Crystal & Space group & System & observed & Functional & Remark & Result \\
\hline
Ti$_{3}$VWC$_{5}$ & R3m & - & - & PBE & - & density of states N(E) averaged over approximately E$_{F}$ ± 0.2 eV 0.401 states/eV per atom \\
Na$_{2}$Zn$_{2}$O$_{3}$ & P2$_{1}$/c & under biaxial strain of -3.6% in the (100) plane, other dimensions fixed & - & CHGNet 0.3.0 (machine-learned potential) & - & elastic strain energy 16.42 meV per atom; ⟨σ$_{∥}$⟩ (tension positive) -5.984 GPa \\
Mo2SSe2Te & P3m1 & - & - & rev-vdW-DF2 & - & V/N 22 Å3/atom \\
Ti$_{8}$Si$_{5}$Ge$_{3}$ & P2/m & +4.5% isotropic strain within the (001) plane & - & PET-MAD-S 1.6 (machine-learned potential) & - & V/N 16 Å3/atom \\
rhombohedral LaAlO$_{3}$ & R$\bar{3}$c & uniaxial [1$\bar{1}$00] strain of +2.4%, laterally clamped & unstrained LaAlO3 (R-3c): band gap 5.6 eV (single crystal, optical measurement) & LDA & - & computed E$_{gap}$ 3.7 eV \\
Pb$_{2}$RuNbO$_{6}$ & P4/mmm & -2% isotropic strain within the (001) plane & - & PBE & - & lattice parameter a 3.972 angstrom; cell length c 8.125 angstrom; volumetric mass density 9.124 g cm⁻³; mean distance to the closest neighbouring atom 2.130 angstrom; shortest bond length from O to its first coordination sphere 1.986 angstrom; first-shell O bond distance (max.) 2.064 angstrom \\
Li$_{2}$AuSb & F$\bar{4}$3m & - & - & PET-MAD-S 1.6 (machine-learned potential) & - & softest optical mode frequency at q = 0 (negative if unstable) 86.01 cm^-1 \\
HfTiO$_{4}$ & I$\bar{4}$m2 & under 20 GPa & - & LDA & doubtful & softest optical mode frequency at q = 0 (negative if unstable) 74.11 cm^-1 \\
SrFe$_{2}$HfO$_{6}$ & R3 & +2% isotropic strain within the (0001) plane & - & optB88-vdW & - & computed E$_{gap}$ 0.9 eV \\
Hg3ZnSSe3 & R3m & - & - & Stillinger-Weber (force field) & - & Voigt–Reuss–Hill shear modulus 22.17 GPa; Young's modulus (Voigt–Reuss–Hill average) 59.14 GPa; elastic tensor component C$_{11}$ 89.41 GPa; elastic tensor component C$_{12}$ 43.58 GPa; elastic tensor component C$_{13}$ 42.58 GPa; elastic tensor component C$_{33}$ 97.81 GPa \\
Y$_{2}$OSe$_{2}$ & Pnma & - & - & LDA & - & CBM effective mass 0.42 mₑ \\
NbPtSi & F$\bar{4}$3m & - & NbPtSi (Pnma): volume 15.00 Å³/atom (diffraction) & LDA & - & V/N 17 Å3/atom \\
CdZnIn$_{4}$O$_{8}$ & F$\bar{4}$3m & - & - & r2SCAN & - & formation enthalpy -1.7 eV per atom \\
Mn4CoGe3 & P-31m & - & - & PBE & - & formation enthalpy -0.1 eV per atom \\
BaCdAsF & P4/nmm & +1% uniaxial strain along [001] & - & PBE0@PBE & - & computed E$_{gap}$ 2.4 eV \\
Mg$_{2}$SSe & P$\bar{4}$m2 & uniaxially strained by -1% along [110] & - & WC & - & V/N 24 Å3/atom \\
CaZrO3 & P3m1 & - & - & rigid-ion Morse (force field) & - & softest optical mode frequency at q = 0 (negative if unstable) 174.7 cm^-1 \\
VGe$_{2}$Sb & R3m & - & - & PBE & - & V/N 21 Å3/atom \\
LiAg$_{3}$Cl$_{2}$Br$_{2}$ & P4mm & uniaxial [100] strain of +2%, laterally clamped & - & PBE & - & mean distance to the closest neighbouring atom 2.699 angstrom; shortest bond length from Cl to its first coordination sphere 2.448 angstrom; first-shell Cl bond distance (max.) 2.875 angstrom \\
Nb$_{3}$VO$_{8}$ & Cmmm & uniaxially strained by -3% along [010] & - & LDA+U & not the ground state & magnetization M 0.3 Bohr magnetons per atom \\
InScZnO$_{4}$ & R3m & - & - & MACE-MPA-0+D3(BJ) (machine-learned potential) & - & softest optical mode frequency at q = 0 (negative if unstable) 76.87 cm^-1 \\
TiNbRu$_{2}$ & P4/mmm & - & - & PBEsol & - & density of states N(E) averaged over approximately E$_{F}$ ± 0.2 eV 0.751 states/eV per atom; average band velocity magnitude at E$_{F}$ 3.541 10⁵ m/s; intraband plasma frequency ω$_{p}$ (isotropic average) 4.838 eV; in-plane Drude plasma frequency 5.175 eV; Drude plasma energy ħω_p along the c axis 4.081 eV; ⟨ρλ⟩ (orientational average) 9.885 10⁻¹⁶ Ω m² \\
CuGaSn$_{2}$O$_{6}$ & R3 & - & - & MACE-MPA-0 (machine-learned potential) & - & softest optical mode frequency at q = 0 (negative if unstable) 59.30 cm^-1 \\
In$_{3}$GaSe$_{3}$S & P3m1 & - & - & optB88-vdW & - & CBM effective mass 0.10 mₑ \\